We ran SCAN+rVV10 on Li4SrSb2 in R-3m and found that its formation energy from the elements is -0.87 eV/atom. We ran MS1 on β-Y₂NCl₃ and found that its atomic volume is 24.1 Å^3/atom. Measurements on Y2NCl3 (C2/m) find a volume of 21.86 Å³/atom (diffraction). We ran DFT (r2SCAN) on Ag2 Pd1 Sn4 in R3̄m (remark: without LO-TO splitting) and found that its highest optical phonon frequency at Γ is 176 cm⁻¹. When Bi1 Ga1 In3 P3 in Cm is calculated with DFT (r2SCAN), the atomic volume is 27.0 Å^3/atom. We ran LDA (VWN) on CsLi2As in R-3m and found that its harmonic mean of the directional hole effective masses is 0.329 m_0. When Ag3 In1 Zr4 in P4/mmm is calculated with SevenNet-0 (machine-learned potential), the VRH shear modulus G is 25.12 GPa, the VRH Young's modulus is 69.85 GPa, the elastic stiffness c11 is 114.9 GPa, the elastic stiffness c12 is 85.70 GPa, the elastic stiffness c13 is 110.3 GPa and the elastic stiffness c33 is 179.1 GPa. When Ba2 N1 Pt1 Zn1 in P4/mmm is calculated with BEEF-vdW, the density of states within about 0.2 eV of the Fermi energy is 0.772 states/eV per atom. We ran HSEsol+SOC on ordered Ti₀.₅Zr₀.₅Ni in Amm2 (constrained to the ScZrNi₂ lattice) and found that its density of states within about 0.2 eV of the Fermi energy is 0.684 states/eV per atom and its average Fermi velocity is 3.129 10⁵ m/s. We ran HISS+SOC on Mo2 Re1 S1 Se5 in Cm ((001)-plane biaxial strain: -1.6%) and found that its density of states within about 0.2 eV of the Fermi energy is 0.363 states/eV per atom. We ran PET-MAD-S 1.6 (machine-learned potential) on Be2 Cd1 S1 Se2 in Cmc2₁ and found that its atomic volume is 19.3 Å^3/atom. We ran DFT-PBEsol on Al5 Co1 Ta1 in P4/mmm and found that its lowest optical-branch frequency at the BZ center (negative for an imaginary mode) is 141.2 cm⁻¹, its phonon-induced electrical resistivity parallel to the basal plane at 300 K is 20.08 μΩ cm, its 300 K lattice-scattering resistivity along c is 38.97 μΩ cm, its electron-phonon coupling parameter is 0.490 and its electron MFP at 300 K is 6.170 nm. When Ga1 P1 Zr2 in R3̄m is calculated with DFT-PBEsol, the bulk elastic modulus is 124 GPa. When Cu3 S4 Ti1 in P4̄3m is calculated with hybrid DFT (HSE06), the formation energy from the elements is -0.72 eV/atom. When NbTe3Se8 in C2/m is calculated with rVV10, the formation energy from the elements is -0.15 eV/atom. When ordered W₀.₇₅Mo₀.₂₅SO in Pm (-3% [100] uniaxial strain, lateral dimensions fixed) is calculated with DFT (LDA), the calculated Eg^dir is 1.140 eV. When Al1 C1 Ta2 in R3̄m is calculated with DFT (r2SCAN), the formation energy from the elements is -0.49 eV/atom. When Ac1 As4 K2 La1 Li4 in C2/m is calculated with hybrid DFT (HSE06), the volumetric mass density is 4.213 g cm⁻³, the mean distance to the closest neighbouring atom is 2.818 angstrom, the a is 19.12 angstrom, the lattice parameter b is 4.481 angstrom, the unit-cell edge length c is 7.767 angstrom and the angle between the a and c axes of the conventional cell is 113.9 deg. When MgTiTeO6 in P312 is calculated with DFT-PBEsol, the formation energy from the elements is -2.12 eV/atom. When B2 C1 Rh2 Y1 in I4/mmm is calculated with DFT-PBEsol, the formation energy from the elements is -0.63 eV/atom. When Bi2Sb4O8S in P-1 is calculated with DFT-PBEsol, the atomic volume is 17.6 Å^3/atom. When ordered ZrAgAl₀.₇₅Ga₀.₂₅ in Imm2 is calculated with SevenNet-l3i5 (machine-learned potential), the atomic volume is 18.6 Å^3/atom. We ran hybrid DFT (HSE06) on Al4 As5 B1 in R3m and found that its CBM effective mass is 0.14 m_0. We ran hybrid DFT (HSE06) on Al3BN2P2 in P-4m2 (at 8 GPa) and found that its calculated band gap is 1.00 eV. When MoP4 in C2/m is calculated with PET-OMat-S (machine-learned potential), the atomic volume is 16.4 Å^3/atom.